Calculated properties

Q: What does SOGGA give for ordered InAs₀.₂₅Sb₀.₇₅ [I4̄2m]?
A: The Hill shear modulus is 21.71 GPa, the isotropic Young's modulus in the Voigt–Reuss–Hill (VRH) scheme is 56.47 GPa, the elastic stiffness constant C11 is 66.29 GPa, the elastic stiffness constant C12 is 37.64 GPa, the elastic stiffness constant C13 is 37.77 GPa and the elastic stiffness constant C33 is 66.08 GPa.

Q: What does MACE-MPA-0 (machine-learned potential) give for Bi₂Cu₄InNi₅ [Cm]?
A: The Hill shear modulus is 32.23 GPa, the isotropic Young's modulus in the Voigt–Reuss–Hill (VRH) scheme is 88.13 GPa, the ν_VRH is 0.367, the longitudinal sound velocity vl (polycrystalline) is 3.847 km s⁻¹, the transverse sound velocity vt of the polycrystalline aggregate is 1.763 km s⁻¹ and the ΘD (elastic) is 243.0 K.

Task: estimate the r2SCAN result for RbIF [I4/mmm] (on the lattice of CsIF).
Answer: Hill shear modulus 4.20 GPa, isotropic Young's modulus in the Voigt–Reuss–Hill (VRH) scheme 11.05 GPa, elastic stiffness constant C11 17.73 GPa, elastic stiffness constant C12 -0.88 GPa and elastic stiffness constant C13 6.99 GPa

Task: estimate the PET-MAD-S 1.6 (machine-learned potential) result for AgLaCaSSe₂ [Cmcm].
Answer: Hill shear modulus 14.36 GPa, isotropic Young's modulus in the Voigt–Reuss–Hill (VRH) scheme 39.33 GPa, ν_VRH 0.370, longitudinal sound velocity vl (polycrystalline) 3.651 km s⁻¹, transverse sound velocity vt of the polycrystalline aggregate 1.659 km s⁻¹ and ΘD (elastic) 189.7 K

Task: estimate the PET-MAD-S 1.6 (machine-learned potential) result for AlAgSr [P6̄2m] (on the lattice of SrAgIn).
Answer: Hill shear modulus 15.29 GPa, isotropic Young's modulus in the Voigt–Reuss–Hill (VRH) scheme 39.89 GPa, elastic stiffness constant C11 41.77 GPa, elastic stiffness constant C12 26.85 GPa, elastic stiffness constant C13 26.01 GPa and elastic stiffness constant C33 72.40 GPa

Task: estimate the PET-MAD-S 1.6 (machine-learned potential) result for GeSi4 [I41/amd].
Answer: Hill shear modulus 53.04 GPa, isotropic Young's modulus in the Voigt–Reuss–Hill (VRH) scheme 131.4 GPa, elastic stiffness constant C11 162.8 GPa, elastic stiffness constant C12 31.74 GPa, elastic stiffness constant C13 57.87 GPa and elastic stiffness constant C33 135.0 GPa
Measurements on Si0.8Ge0.2 (alloy, Fd-3m) find a Young's modulus of 141 GPa (polycrystal, n-type, ball milled, spark plasma sintered, nanoindentation).

Task: estimate the PET-OMat-S (machine-learned potential) result for Ti7P3 [P63mc].
Answer: Hill shear modulus 71.34 GPa, isotropic Young's modulus in the Voigt–Reuss–Hill (VRH) scheme 182.8 GPa, elastic stiffness constant C11 241.2 GPa, elastic stiffness constant C12 109.6 GPa, elastic stiffness constant C13 78.57 GPa and elastic stiffness constant C33 237.7 GPa

Q: What does SevenNet-l3i5+D3(BJ) (machine-learned potential) give for LiO2Br [P42/ncm]?
A: The Hill shear modulus is 13.18 GPa, the isotropic Young's modulus in the Voigt–Reuss–Hill (VRH) scheme is 35.55 GPa, the elastic stiffness constant C11 is 52.75 GPa, the elastic stiffness constant C12 is 37.44 GPa, the elastic stiffness constant C13 is 31.81 GPa and the elastic stiffness constant C33 is 46.53 GPa.

Q: What does r2SCAN+rVV10 give for SiSb₄Se₇ [P3̄m1] (on the lattice of SiBi4Se7)?
A: The Hill shear modulus is 17.71 GPa, the isotropic Young's modulus in the Voigt–Reuss–Hill (VRH) scheme is 41.90 GPa, the elastic stiffness constant C11 is 79.14 GPa, the elastic stiffness constant C12 is 16.77 GPa and the elastic stiffness constant C13 is 8.70 GPa.

Task: estimate the EAM (force field) result for AgTa₃ [Cmmm] (at 8 GPa) (remark: doubtful: it relaxed to a cell whose proportions differ from the given one's by over 8%).
Answer: Hill shear modulus 50.76 GPa, isotropic Young's modulus in the Voigt–Reuss–Hill (VRH) scheme 139.2 GPa, ν_VRH 0.371, longitudinal sound velocity vl (polycrystalline) 3.991 km s⁻¹, transverse sound velocity vt of the polycrystalline aggregate 1.806 km s⁻¹ and ΘD (elastic) 234.2 K

Q: What does MACE-MPA-0 (machine-learned potential) give for Mn₄WV [P3̄m1]?
A: The Hill shear modulus is 87.04 GPa, the isotropic Young's modulus in the Voigt–Reuss–Hill (VRH) scheme is 230.5 GPa, the elastic stiffness constant C11 is 332.3 GPa, the elastic stiffness constant C12 is 159.2 GPa, the elastic stiffness constant C13 is 157.2 GPa and the elastic stiffness constant C33 is 351.9 GPa.

Task: estimate the PET-OMAD-S+D3(BJ) (machine-learned potential) result for GaGeS₃ [P3̄1m].
Answer: Hill shear modulus 17.71 GPa, isotropic Young's modulus in the Voigt–Reuss–Hill (VRH) scheme 46.60 GPa, elastic stiffness constant C11 148.8 GPa, elastic stiffness constant C12 43.31 GPa, elastic stiffness constant C13 13.15 GPa and elastic stiffness constant C33 36.90 GPa

Q: What does SevenNet-0 (machine-learned potential) give for Ta2CuCS2 [P3m1]?
A: The Hill shear modulus is 40.41 GPa, the isotropic Young's modulus in the Voigt–Reuss–Hill (VRH) scheme is 111.2 GPa, the elastic stiffness constant C11 is 198.1 GPa, the elastic stiffness constant C12 is 98.69 GPa, the elastic stiffness constant C13 is 132.7 GPa and the elastic stiffness constant C33 is 243.9 GPa.

Task: estimate the SevenNet-0 (machine-learned potential) result for Cd2ScBiO6 [R3].
Answer: Hill shear modulus 52.37 GPa, isotropic Young's modulus in the Voigt–Reuss–Hill (VRH) scheme 138.8 GPa, elastic stiffness constant C11 225.9 GPa, elastic stiffness constant C12 121.1 GPa, elastic stiffness constant C13 92.29 GPa and elastic stiffness constant C33 157.6 GPa

Task: estimate the PET-MAD-S 1.6 (machine-learned potential) result for SnInHf [Cmcm].
Answer: Hill shear modulus 49.04 GPa, isotropic Young's modulus in the Voigt–Reuss–Hill (VRH) scheme 123.2 GPa, ν_VRH 0.256, longitudinal sound velocity vl (polycrystalline) 3.813 km s⁻¹, transverse sound velocity vt of the polycrystalline aggregate 2.184 km s⁻¹ and ΘD (elastic) 257.1 K

Q: What does GAM give for Co2NiSn [P4/mmm] (remark: doubtful)?
A: The Hill shear modulus is 53.59 GPa, the isotropic Young's modulus in the Voigt–Reuss–Hill (VRH) scheme is 142.0 GPa, the elastic stiffness constant C11 is 172.8 GPa, the elastic stiffness constant C12 is 156.2 GPa, the elastic stiffness constant C13 is 99.93 GPa and the elastic stiffness constant C33 is 173.0 GPa.

Task: estimate the PET-OMat-S (machine-learned potential) result for BiCuCa [Pnma].
Answer: Hill shear modulus 22.67 GPa, isotropic Young's modulus in the Voigt–Reuss–Hill (VRH) scheme 58.75 GPa, E − E(P63/mmc) -2.34 meV per atom, ν_VRH 0.296, longitudinal sound velocity vl (polycrystalline) 3.317 km s⁻¹ and transverse sound velocity vt of the polycrystalline aggregate 1.786 km s⁻¹

Q: What does MACE-MPA-0 (machine-learned potential) give for Fe7InCN [P42/mmc]?
A: The Hill shear modulus is 88.19 GPa, the isotropic Young's modulus in the Voigt–Reuss–Hill (VRH) scheme is 229.7 GPa, the ω_max(Γ) of the simulation cell is 593.9 1/cm, the energy relative to the ordered F4̄3m structure is -8.977 meV per atom, the ν_VRH is 0.302 and the longitudinal sound velocity vl (polycrystalline) is 6.283 km s⁻¹.

Task: estimate the Stillinger-Weber (force field) result for Cd₆SSe₄Te [P3m1].
Answer: Hill shear modulus 29.27 GPa, isotropic Young's modulus in the Voigt–Reuss–Hill (VRH) scheme 73.89 GPa, elastic stiffness constant C11 90.82 GPa, elastic stiffness constant C12 32.80 GPa, elastic stiffness constant C13 29.95 GPa and elastic stiffness constant C33 99.00 GPa

Task: estimate the PET-OMAD-S (machine-learned potential) result for Cu3AgSn5 [I-4m2].
Answer: Hill shear modulus 20.82 GPa, isotropic Young's modulus in the Voigt–Reuss–Hill (VRH) scheme 57.03 GPa, elastic stiffness constant C11 99.90 GPa, elastic stiffness constant C12 64.61 GPa, elastic stiffness constant C13 53.79 GPa and elastic stiffness constant C33 111.8 GPa

Task: estimate the PET-OMat-S (machine-learned potential) result for In₅NAs₃Sb [R3m].
Answer: Hill shear modulus 18.99 GPa, isotropic Young's modulus in the Voigt–Reuss–Hill (VRH) scheme 50.38 GPa, ν_VRH 0.326, estimated Vickers hardness (empirical correlation) 2.868 GPa, longitudinal sound velocity vl (polycrystalline) 3.650 km s⁻¹ and transverse sound velocity vt of the polycrystalline aggregate 1.853 km s⁻¹

Q: What does PET-OMat-S (machine-learned potential) give for Ni₃Pt₂Ru₃Mn₂ [P4/mmm]?
A: The Hill shear modulus is 85.27 GPa, the isotropic Young's modulus in the Voigt–Reuss–Hill (VRH) scheme is 225.9 GPa, the elastic stiffness constant C11 is 333.6 GPa, the elastic stiffness constant C12 is 120.9 GPa, the elastic stiffness constant C13 is 188.5 GPa and the elastic stiffness constant C33 is 267.9 GPa.

Task: estimate the PET-OMat-S (machine-learned potential) result for In₂Ag₅ [P1̄].
Answer: Hill shear modulus 9.73 GPa, isotropic Young's modulus in the Voigt–Reuss–Hill (VRH) scheme 27.85 GPa, ν_VRH 0.431, longitudinal sound velocity vl (polycrystalline) 2.917 km s⁻¹, transverse sound velocity vt of the polycrystalline aggregate 1.017 km s⁻¹ and ΘD (elastic) 128.1 K

Q: What does PET-OMat-S (machine-learned potential) give for magnesioferrite (magnesium ferrite) (remark: not the ground state)?
A: The Hill shear modulus is 62.87 GPa, the isotropic Young's modulus in the Voigt–Reuss–Hill (VRH) scheme is 166.1 GPa, the elastic stiffness constant C11 is 206.5 GPa, the elastic stiffness constant C12 is 129.1 GPa, the elastic stiffness constant C44 is 87.04 GPa and the ν_VRH is 0.321.
Measurements on MgFe2O4 (alloy, Fd-3m) find a shear modulus of 80.1 GPa (ultrasonics at 300 MPa).